DFT results

KF2 [I4/mmm]; DFT (PBEsol); calculated E_gap 0.00 eV
Lu2AuZn [Pm, #6]; MACE-MPA-0 (machine-learned potential); formation enthalpy -0.62 eV/atom
TiCu2Al [Fm-3m], -1.5% uniaxial strain along [110]; r2SCAN meta-GGA; cell volume per atom 13.3 Å^3/atom [experiment: unstrained TiCu2Al (Fm-3m): volume = 13.66 Å³/atom (diffraction)]
ordered Sn0.125Si0.875 [Cmm2, #35]; SCAN; calculated E_gap 0.29 eV
columbite TiO2, uniaxial strain ε = -1.2% along [010]; r2SCAN meta-GGA; calculated E_gap 3.03 eV [experiment: TiO2 (Pbcn): band gap = 3.18 eV (powder, nanostructure, valence-loss EELS and UV-VIS diffuse reflectance)]
Nb3CoMo4 [P4/mmm]; DFT (PBEsol); net magnetization 0.17 μB/atom
ordered MgSe0.5Te0.5 [P4/mmm, #123], +3.38% shear deformation between [100] and [001]; MACE-MPA-0 (machine-learned potential); total energy per atom referenced to zero strain 2.752 meV/atom; stress in shear 1.095 GPa
Ba2HgO3 [R-3m]; DFT (PBEsol); formation enthalpy -2.00 eV/atom